First-principles data

At the DFT-PBE level, HfTaTi6Si8 in Pmm2 shows a theoretical bandgap of 0.00 eV.
According to DFT-PBE, hafnium germanate in I4_1/a (+3% equibiaxial strain in (001)) has a theoretical bandgap of 3.78 eV.
According to HSE06@PBE, InOBr in Pmmn (+3% uniaxial strain along [010]) has a theoretical bandgap of 2.90 eV.
According to HSE06@PBE, 4H-silicon carbide (+2.4% biaxial strain parallel to (0001), zero out-of-plane strain) has a theoretical bandgap of 3.04 eV. Measurements on unstrained SiC (4H, P63mc) find a band gap of 3.26 eV (below 5 K).
At the vdW-DF2 level, PtPdSi in P3m1 shows a theoretical bandgap of 0.00 eV.
According to WC, ordered In0.5Ga0.5P0.5Sb0.5 in R3m (uniaxial strain ∥ [0001]: -2.4%, transverse dimensions constant) has a theoretical bandgap of 0.00 eV.
According to HSE06@PBE, InGa3Te2Se2 in P3m1 (-1% uniaxial strain along [0001]) (remark: doubtful: the step to a band edge, which was taken from another method's bands, may not hold here) has a theoretical bandgap of 0.00 eV.
At the HSE06@PBE level, Ga2AlAs3 in Cm (ε_[100] = -1.5%, uniaxial) shows a theoretical bandgap of 1.14 eV.
According to DFT-HSE06, a 2D form of GeSb2Se2Te2 (+0.75% uniaxial strain along the shortest lattice vector) (remark: doubtful: the step to a band edge, which was taken from another method's bands, may not hold here) has a theoretical bandgap of 0.84 eV.
At the HSE06@PBE level, TlI-type silver chloride shows a theoretical bandgap of 1.81 eV. Experimentally, AgCl (Fm-3m) has a band gap of 3.25 eV (indirect).
At the DFT (LDA) level, lithium niobate in Pna2_1 shows a theoretical bandgap of 3.10 eV. In the lab, LiNbO3 (R3c) shows a band gap of 4.0 eV (approximate value).
At the RPBE level, InAlO3 in Pm-3m shows a theoretical bandgap of 0.00 eV.
According to AM05, ordered Hf0.5Zr0.5Se2 in I-4m2 has a theoretical bandgap of 0.00 eV.
At the optB88-vdW level, 3R-molybdenum diselenide shows a theoretical bandgap of 0.91 eV. In experiments on MoSe2 (3-layer polytype, R3m), the optical gap is 1.51 eV (nanostructure, 2 layers, photoluminescence).
According to DFT (LDA), Nb3NiZn in I4mm has a theoretical bandgap of 0.00 eV.
At the DFT-PBE level, SnGeSiN4 in Pm shows a theoretical bandgap of 1.60 eV.
At the GLLB-SC level, Mg2Zn2SSe3 in P3m1 shows a theoretical bandgap of 3.27 eV.
At the DFT-HSE06 level, ordered In0.75Al0.25P0.5As0.5 in Pm shows a theoretical bandgap of 1.25 eV.
According to HSE06@PBE, Hf3N2O3 in Cmcm has a theoretical bandgap of 4.70 eV.
At the PBE+U level, rutile zinc fluoride in P4_2/mnm shows a theoretical bandgap of 3.92 eV. As measured, it has a band gap of 7.0 eV.
According to HSE06@PBE, Sb2Se2Te in R-3m (+2% biaxial strain in the (0001) plane, other dimensions held) has a theoretical bandgap of 0.53 eV.
According to DFT-PBEsol, ordered PbS0.75Te0.25 in R-3m has a theoretical bandgap of 0.32 eV.
At the DFT-PBE level, Hf5ZrN6 in P2/m (+2.25% shear strain between [010] and [001]) shows a theoretical bandgap of 0.00 eV.
At the DFT-HSE06 level, ordered Cd0.5Hg0.5Br2 in P-4m2 shows a theoretical bandgap of 2.65 eV.